Computed values

Crystal & Space group & Case & Method & Calculated band-gap energy [eV] & lab value \\
\hline
Nb2WMoS8 & Pmm2 & +1% biaxial strain in the (010) plane & optB88-vdW & 0.00 & - \\
2H delafossite AlAgO2 & - & - & GW (G₀W₀@PBEsol) & 2.77 & AlAgO2 (Pna21): band gap 2.83 eV \\